Computed values

Formula  Space group  System  lab value  Functional  Remark  Theoretical E_gap [eV]
NiHg3  Pm-3m, cubic  -  -  PBEsol  -  0.00
ScTi2FeO6  R3, rhombohedral  -  -  MS0  doubtful: so small a gap may close between the k-points  0.07
Rh2Pt4In7Sn  Pm, monoclinic  -  -  HSE06  -  0.00
zirconium disilicide  P6422, hexagonal  -  ZrSi2 (phase not stated): band gap = 0 eV (metallic, no gap)  r²SCAN  -  0.00
SrPd4O8  R-3m, rhombohedral  -1.5% biaxial strain in the (0001) plane  -  PBEsol+DMFT  -  0.67
ZrPt2Se6  C2/m, monoclinic  -  -  PBEsol0  -  1.62
Ru3CoAgAl4  Fmm2  +3.6% biaxial strain in the (001) plane, other dimensions held  -  r²SCAN  -  0.00
K6ZnCdH10  I-42m, tetragonal  +2% biaxial strain in the (001) plane, other dimensions held  -  HSE06@PBE  -  4.67
Al7P6Sb  Cm, monoclinic  +1.5% uniaxial strain along [010]  -  HSE06  -  1.32
Mg4CoPd2Ag  R-3m, rhombohedral  -  -  WC  not the ground state  0.00
CS2  Pnma  at 0.5 GPa  -  HSE06+D3  -  3.94
antimony pentachloride  P63/mmc, hexagonal  at 0.5 GPa  -  r²SCAN+D4  -  1.92
FrAgSnCl2F4  C2, monoclinic  +1.6% biaxial strain in the (001) plane  -  HSE06  -  4.40
VFe2Pt2  C2/m, monoclinic  -  -  PBEsol+DMFT  -  0.00
nickel disulfide  P63mc, hexagonal  -1.2% uniaxial strain along [11-20]  unstrained NiS2 (cubic pyrite, Pa-3): band gap = 0.5 eV (optical spectroscopy)  HSE06+D3(BJ)  -  0.00
BaMoF6  R-3  +1.12% shear strain between [11-20] and [0001]  -  r²SCAN  -  0.00